We ran DFT (r2SCAN) on LiNb₈O₁₀ (I4₁/amd) and found that its crystal density is 6.43 g cm⁻³, its signed distance to the hull of all other phases (positive above) is 99 meV atom⁻¹, its cohesive energy of the solid is 6.58 eV atom⁻¹ and its electronic DOS g(EF) is 0.40 per eV per atom. We ran hybrid DFT (HSE06) on M-type TbTaO₄ (remark: 4f levels left out) and found that its theoretical minimum direct band gap is 5.90 eV. Measurements on it find a band gap of 4.0 eV (optical transmittance). We ran r2SCAN+U on Gd4Mo4O11 (Pbam) and found that its theoretical minimum direct band gap is 1.78 eV and its theoretical energy gap including spin-orbit interaction is 1.45 eV. When Cs₂RbAg₃P₂ (R3̄m) is calculated with r2SCAN+rVV10, the formation energy from the elements is -0.38 eV atom⁻¹. We ran DFT (r2SCAN) on WMn₂B₄ (Immm) (remark: with spin-orbit coupling) and found that its signed distance to the hull of all other phases (positive above) is 43 meV atom⁻¹. We ran hybrid DFT (HSE06) on Li₂Sn₂Se₃ (C2/c) (temperature: 300) and found that its lattice part of the thermal conductivity parallel to c at room temperature (Boltzmann transport theory, HSE06 hybrid DFT) is 0.92 W m-1 K-1. We ran r2SCAN+rVV10 on orthorhombic PdS₂ and found that its crystal density is 4.95 g cm⁻³, its signed distance to the hull of all other phases (positive above) is -30 meV atom⁻¹ and its cohesive energy of the solid is 3.88 eV atom⁻¹. When PdS2 (Pbca) is measured, the density is 4.75 g/cm³. When Mn₂CoSn₃ (Cmmm) is calculated with DFT (r2SCAN), the bulk elastic modulus is 63 GPa. We ran time-dependent r2SCAN on B2 YMg (Pm-3m) and found that its main peak position of the TDDFT energy-loss function is 11.7 eV. When Ho₆BiO₁₂(0001) surface (R3̄) is calculated with DFT (r2SCAN), the E_surf is 0.93 J m⁻². We ran DFT (r2SCAN) on MgCr4S8 (F-43m) and found that its attenuation length at a wavelength of 30.4 nm from time-dependent DFT is 127.0 nm, its attenuation length at a wavelength of 58.4 nm from time-dependent DFT is 12.2 nm, its TD-DFT reflectivity R at λ = 30.4 nm is 0.16 % and its TD-DFT reflectivity R at λ = 58.4 nm is 16.4 %. When KNa₂Sb(110) surface (Fm3̄m) is calculated with DFT (r2SCAN), the E_surf is 0.41 J m⁻². When TaNiPt₂ (I4/mmm) is calculated with DFT (r2SCAN), the formation energy from the elements is -0.69 eV atom⁻¹. We ran DFT (r2SCAN) on the (110) surface of Ta5Re3 (P4/mmm) and found that its E_surf is 3.28 J m⁻². We ran derived from first-order quasi-harmonic phonons in HSE06 (with r2SCAN's k-mesh correction) on antifluorite Be₂C and found that its adiabatic-to-isothermal elastic relaxation strength at room temperature with the HSE06 hybrid functional is 7.90 parts per thousand. We ran r2SCAN+rVV10 on C15 TaV₂ (Fd3̄m) and found that its total magnetic moment per atom is 0.00 μ_B/atom. When K₄HgAs₂ (R3̄m) is calculated with HSE06+D3, the formation energy from the elements is -0.50 eV atom⁻¹. We ran r2SCAN with independent particles and r2SCANh's gap, at 589 nm on Tm₂Te₄O₁₁ (C2/c) (gap: own, wavelength: 589, thickness: 500) (remark: 4f levels left out) and found that its sub-direct-gap refractive index n(589 nm) is 2.15 and its birefringence at 589 nm (if below the direct band gap) is 0.263. We ran DFT (r2SCAN) on BaSr₂O (Fd3̄m) and found that its formation energy from the elements is -1.36 eV atom⁻¹. We ran linear response in r2SCAN on TaPt₃ (Pmmn) and found that its λep (r2SCAN) is 0.44. We ran r2SCAN+U on PdV₂O₆(021) surface (C2/c) and found that its E_vac − E_VBM is 6.75 eV. When CaInBr3 (Cmcm) is calculated with AMSET without the carriers' screening of phonons (r2SCAN's bands fitted to HSE06's, with spin-orbit coupling), the n-type carrier mobility at 900 K computed with AMSET is 1 cm²/Vs, the maximum n-type power factor at 900 K (AMSET) is 2.8 μW/(cm K²), the AMSET-predicted Seebeck coefficient α at 900 K for 10¹⁹ cm⁻³ electron doping is -537 uV/K, the maximum n-type thermoelectric figure of merit at 900 K for an assumed κL is 0.22, the μe (AMSET, 900 K, second-best axis) is 0.0 cm²/Vs and the polar optical phonon scattering rate of electrons in the pure crystal at 900 K is 1640.1 per ps. When Mg₂Cd₃TeS₄(101) surface (I4̄m2) is calculated with r2SCAN+rVV10 (remark: may be polar), the E_surf is 0.64 J m⁻². When Th₂HfB₆C₃ (P6/mmm) is calculated with DFT (r2SCAN), the total magnetic moment per atom is 0.00 μ_B/atom.